Calculated properties

DFT (PBEsol) gives LiPF4 (P-43m, #215) a hole effective mass (harmonic mean over directions) of 5.385 m_0.

rev-vdW-DF2 gives silver a density of states N(E) averaged over approximately EF ± 0.2 eV of 0.268 states/eV per atom and a ⟨vF⟩ of 14.12 10⁵ m/s.

DFT (PBE) gives In2Sc3N5 (R-3m, #166) a hole effective mass (harmonic mean over directions) of 0.410 m_0.

BLYP predicts that AlB2-type VB2 (P6/mmm) (-2% biaxial strain in the (0001) plane) has a cell volume per atom of 8.0 Å³ per atom. Measurements on unstrained VB2 (P6/mmm) find a volume of 7.93 Å³/atom (295 K, diffraction).

HSEsol predicts that AlIn5As6 (Cm) has a computed direct gap Eg,dir of 0.708 eV.

PBE+D3(BJ) gives TiHfBr5Cl3 (P1, #1) (+1.5% biaxial strain parallel to (001)) an E_strain of 0.855 meV atom⁻¹ and a mean biaxial stress (tension positive) of 0.395 GPa.

optB86b-vdW predicts that Pt2Ti2SSe7 (P3m1, #156) (remark: doubtful: it includes the strain energy of another functional's geometry) has a ΔHf of -0.77 eV per atom.

r2SCAN meta-GGA predicts that Al2GaPAs2 (P3m1, #156) has a cell volume per atom of 22.0 Å³ per atom.

MACE-MPA-0 (machine-learned potential) predicts that L10 GaTi (+2.4% strain applied along the [001] axis) has an E_strain of 3.025 meV atom⁻¹ and a longitudinal stress in uniaxial tension (+) or compression (−) of 2.607 GPa.

PET-OMat-S (machine-learned potential) gives In3BP2As2 (Pm, #6) a lowest optical phonon frequency at Γ (imaginary shown as negative) of -89.58 1/cm.

DFT (PBEsol) gives V2O5 (I4/mmm) a ΔHf of -2.06 eV per atom. In experiments on V2O5 (orthorhombic, Pmmn), the formation enthalpy is -1551 kJ/mol, or -2.296 eV/atom (298 K).

Stillinger-Weber (force field) gives Hg2STe (P3m1) a lowest optical phonon frequency at Γ (imaginary shown as negative) of 45.10 1/cm.